First-principles data

Q: What does r2SCAN meta-GGA give for Mo4N3 [Imm2]?
A: The room-temperature resistivity is 50 micro-ohm cm.

Task: estimate the r2SCAN meta-GGA result for ScFe3Si2(21-32) [P6/mmm].
Answer: surface energy γ 2.2 J/m2

Q: What does r2SCAN, with HSE06's ε∞ give for potassium ozonide [I4/mcm]?
A: The static dielectric constant ε_0 is 5.

Q: What does r2SCAN meta-GGA give for Nd4Mg3Co2 [P2/m]?
A: The bulk elastic modulus is 41 GPa.

Q: What does r2SCAN+U give for Mn2CrSbO6 [R3] (temperature: 300)?
A: The r2SCAN+U BTE 4ph share of heat-carrying phonon scattering at room temperature is 7.7 %, the r2SCAN+U BTE phonon MFP at 50% thermal conductivity accumulation at room temperature is 71.4 nm and the increase in κ_L for isotopically pure versus natural material at room temperature in r2SCAN+U is 0.17 %.

Q: What does PBEsol, with HSE06's band energies give for BaPr2PdO5 [P4/mbm]?
A: The electron weighted mobility μ_w (mobility × DOS mass^(3/2)) is 36 cm2/V·s and the electron mobility along [001] (tetragonal) or [0001] (trigonal or hexagonal) is 1 cm2/V·s.

Q: What does r2SCAN meta-GGA give for Ba5SnI5 [C2/m]?
A: The elastic shear modulus is 9 GPa and the modulus of elasticity in tension is 23 GPa.

Q: What does r2SCAN meta-GGA give for ScMn2Pd9 [P4/mmm]?
A: The elastic shear modulus is 58 GPa and the modulus of elasticity in tension is 156 GPa.

Q: What does Meep, on r2SCAN give for Ti3Ir2In3 [P-62m]?
A: The wire-grid polarizer extinction ratio at 248 nm is 29.1 dB and the transmission of the wire grid at 248 nm is 54 %.

Q: What does HSE06 hybrid DFT give for CdPbGeAsP [P1]?
A: The theoretical density is 6.61 g/cc and the E_compound − E_competing phases is 138 meV per atom.

Q: What does r2SCAN meta-GGA give for Ge3P4 [I-42m]?
A: The elastic shear modulus is 45 GPa and the modulus of elasticity in tension is 108 GPa.

Task: estimate the r2SCAN meta-GGA result for Hf5Te4(210) [I4/m].
Answer: surface energy γ 0.7 J/m2

Q: What does r2SCAN+U give for lithium gadolinium molybdate [P2/c]?
A: The cell volume per atom is 12 A^3/atom.

Q: What does r2SCAN's bands fitted to HSE06's (with spin-orbit coupling) give for CuMgInTe3 [Cm]?
A: The HSE06+SOC band gap of the bands used is 1.19 eV.

Task: estimate the HSE06 hybrid DFT result for CuMg2AlSe4 [I-42m].
Answer: computed VBM–CBM gap 2.8 eV

Task: estimate the a learned potential, quasi-harmonic to first order, on a structure that the potential relaxed and DFT didn't result for Hf4TaN4 [I4/m].
Answer: coefficient of linear thermal expansion parallel to c at room temperature (machine learning force field) 5.0 ppm/°C

Q: What does r2SCAN meta-GGA give for Sr3Sn2O7 [Cmc21]?
A: The optical dielectric constant calculated with r2SCAN is 3.76.

Task: estimate the r2SCAN, for one domain at 0 K result for Y3GaO6 [Cmc21].
Answer: unsigned longitudinal piezoelectric modulus d in the c direction 1.1 pC/N

Q: What does DD-r2SCANH with spin-orbit coupling give for BaTe2O6 [Cmcm]?
A: The computed VBM–CBM gap is 4.3 eV.

Q: What does perturbation theory (r2SCAN) give for cadmium cyanamide [R-3m]?
A: The AMSET input high-frequency relative permittivity is 4.1.

Q: What does r2SCAN, with independent particles give for La2MgFeO6 [C2/m] (gap: own, wavelength: 193, period: 100, width: 30, height: 150)?
A: The real part of the film's complex refractive index at 193 nm is 2.19 and the extinction coefficient κ of the film at a wavelength of 193 nm is 0.96.

Task: estimate the r2SCAN meta-GGA result for TbPdAs [Pnma].
Answer: formation energy from the elements -1.3 eV per atom

Task: estimate the HSE06 hybrid DFT result for Sr3Ga3Ge2TaO14 [P321].
Answer: computed VBM–CBM gap 5.4 eV

Q: What does r2SCAN meta-GGA give for Ba2HfS4 [I4/mmm]?
A: The cell volume per atom is 28 A^3/atom.

Q: What does r2SCAN+rVV10 give for RbGdS4 [P4/nbm]?
A: The magnetic moment is 0.0 μB/atom.

Q: What does AMSET (r2SCAN's bands fitted to HSE06's, with spin-orbit coupling) give for Na5CuI4 [I4/mmm] (temperature: 300, bands: hse06, carriers: holes, doping: 19)?
A: The Seebeck coefficient calculated with AMSET at room temperature and a hole concentration of 10¹⁹ cm⁻³ is 297 μV/K.

Task: estimate the Boltzmann equation in r2SCAN+rVV10 result for Mo2TeSe3 [Pbcm] (temperature: 300).
Answer: average lattice thermal conductivity at room temperature from the Boltzmann transport equation with r2SCAN 21.47 W/(m·K), lowest principal lattice thermal conductivity at room temperature from the phonon Boltzmann equation with r2SCAN force constants 2.05 W/(m·K), lattice thermal conductivity anisotropy ratio κ_max/κ_min at room temperature (BTE, r2SCAN) 15.98, ⟨Γ/ω⟩ (phonon BTE, r2SCAN, 300 K) 0.34 % and wave-like tunneling fraction of the lattice thermal conductivity at room temperature from the Boltzmann transport equation with r2SCAN 0.36 %

Q: What does r2SCAN meta-GGA give for LaMnSbO [P4/nmm]?
A: The bulk elastic modulus is 65 GPa.

In the lab, Ti2N (P42/mnm) shows a formation enthalpy of -397.4 kJ/mol (handbook value quoted as experimental).
Task: estimate the r2SCAN meta-GGA result for ε-Ti2N [P42/mnm].
Answer: formation energy from the elements -1.5 eV per atom

Task: estimate the r2SCAN+rVV10 result for Cu2HgGeSeS3 [Cm].
Answer: theoretical density 5.86 g/cc, E_compound − E_competing phases 26 meV per atom and atomization energy per atom 3.48 eV per atom

Task: estimate the r2SCAN meta-GGA result for Mn6AlSi [P4/mmm].
Answer: mean imaginary relative permittivity ε″ due to interband transitions in the 800–2500 nm range 29.1, average C_abs/V of a small sphere in water (λ = 700–1350 nm) 5.1 μm² per μm³ and average C_abs/V of a small sphere in water (λ = 400–700 nm) 12.3 μm² per μm³

Q: What does PBEsol, with HSE06's band energies give for InAlO3 [P6_3/mmc]?
A: The acoustic-phonon share of the inverse hole mobility 1/μ_h (nearest 5%) is 10 %, the momentum relaxation time τ_m for holes is 10 fs, the hole mobility parallel to the c axis of a uniaxial crystal is 15 cm2/V·s, the hole mobility μ_h along the most favorable axis, calculated with full matrix elements is 15 cm2/V·s, the abs(S) at n_h = 10¹⁸ cm⁻³ (same model) is 660 μV/K and the hole density-of-states effective mass (HSE06 bands) is 5.84 mₑ.